First-principles data

Formula, Space group, Method, Result, observed
Ag2Mo2O7, P-1, r2SCANh, theoretical E_g^dir 2.97 eV; calculated density 5.89 g/cc; energy relative to the most stable decomposition products 0 meV atom⁻¹, smallest direct gap 2.71 eV (diffuse reflectance)
Cu2ZnGeS4, "P-42c, No. 112", HSE06, theoretical E_g^dir 1.29 eV, "Cu2ZnGeS4 (Pmn21): smallest direct gap 2.38 eV (300 K, electrolyte electroreflectance)"